Computed values

Pb6SSe5 (space group C2/m), biaxial ε_∥ = +0.5%, (100) plane
functional: PET-OMat-S (machine-learned potential)
mean atomic volume: 29.7 Å³ per atom

thortveitite-type Sc2Si2O7
functional: PET-MAD-S 1.6 (machine-learned potential)
mean atomic volume: 11.5 Å³ per atom
experiment: volume = 11.47 Å³/atom (diffraction)

VBiO5 (space group C2/c)
functional: DFT-HSE06
mean atomic volume: 15.7 Å³ per atom

PtPdMg2Sr2Si4 (space group C222)
functional: OFR2
mean atomic volume: 19.2 Å³ per atom

NbNS (space group P21/c)
functional: DFT (LDA)
mean atomic volume: 13.3 Å³ per atom

Nb-Ta-Ir compound Nb2TaIr (space group P42/mmc)
functional: r²SCAN+rVV10+SOC
mean atomic volume: 16.9 Å³ per atom

ScKSeTe (space group R3m)
functional: DFT-r2SCAN
mean atomic volume: 29.3 Å³ per atom

Mo-Pd compound MoPd4 (space group I4/m)
functional: MEAM (force field)
mean atomic volume: 14.8 Å³ per atom

GaAgSSe (space group C2/m)
functional: rVV10
mean atomic volume: 24.2 Å³ per atom

ReO3-type ZrCaF6
functional: DFT (LDA)
mean atomic volume: 18.5 Å³ per atom

CaGeN (space group P4/nmm)
functional: DFT-PBEsol
mean atomic volume: 15.6 Å³ per atom

V3PdN (vanadium palladium nitride) (space group Pm-3m)
functional: DFT-PBEsol
mean atomic volume: 11.8 Å³ per atom

Al3PSb2 (space group I-4m2), biaxial ε_∥ = -1%, (110) plane
functional: DFT-PBEsol
mean atomic volume: 25.8 Å³ per atom

LaAlS2 (lanthanum aluminum sulfide) (space group Pm)
functional: DFT-HSE06
mean atomic volume: 22.1 Å³ per atom

MgTi2Sn (space group P4/mmm)
functional: WC
mean atomic volume: 18.4 Å³ per atom

Ta3NbAs4 (tantalum niobium arsenide) (space group C2)
functional: DFT (LDA)
mean atomic volume: 16.8 Å³ per atom

Sr2CuInO3S (space group P4/nmm)
functional: HISS+SOC
mean atomic volume: 16.1 Å³ per atom

Zn2SCl2 (space group P-3m1)
functional: HSE06+D3
mean atomic volume: 19.4 Å³ per atom

Zr-Ti-Zn compound ZrTiZn (space group I4mm)
functional: N12
mean atomic volume: 17.9 Å³ per atom

Mn3B4 (space group Immm)
functional: DFT-PBEsol
mean atomic volume: 7.7 Å³ per atom
experiment: volume = 8.24 Å³/atom (diffraction)

Nb-Ru-Pd-Cu compound NbRuPdCu (space group Pmmm)
functional: SCAN
mean atomic volume: 14.1 Å³ per atom

SnSSe (space group I212121)
functional: DFT (LDA)
remark: doubtful: it relaxed to a cell whose proportions differ from the given one's by over 8%
mean atomic volume: 26.8 Å³ per atom

Ta-W-Al compound Ta2WAl (space group Fm-3m)
functional: DFT-r2SCAN
mean atomic volume: 16.8 Å³ per atom

CdAg2GeSe2Te2 (space group C2), -0.5% [010] uniaxial strain
functional: BLYP
mean atomic volume: 32.4 Å³ per atom

Bi2O2Se (space group I4/mmm), pressure: 10 GPa
functional: OFR2
mean atomic volume: 16.7 Å³ per atom
experiment: Bi2O2Se (I4/mmm) at ambient pressure: volume = 18.49 Å³/atom (diffraction)

AgCuGa2O4 (silver copper gallium oxide) (space group P-6m2), pressure: 3 GPa
functional: MACE-MPA-0 (machine-learned potential)
mean atomic volume: 11.7 Å³ per atom

TaCuGe (tantalum copper germanide) (space group P63/mmc)
functional: SOGGA
mean atomic volume: 14.3 Å³ per atom

Sc-Zn-Ni-In compound ScZnNiIn (space group F-43m)
functional: DFT-HSE06
mean atomic volume: 16.4 Å³ per atom

ZnCaSSe (space group P-4m2)
functional: DFT-r2SCAN
mean atomic volume: 26.6 Å³ per atom

NOCl (space group P21/c), pressure: 6 GPa
functional: vdW-DF3-opt1
mean atomic volume: 14.2 Å³ per atom

Cd4Zn2Se5Te (space group P3m1), at 1 GPa
functional: Stillinger-Weber (force field)
mean atomic volume: 26.4 Å³ per atom

Hf3Au2 (space group I4/mmm)
functional: mBEEF
mean atomic volume: 19.3 Å³ per atom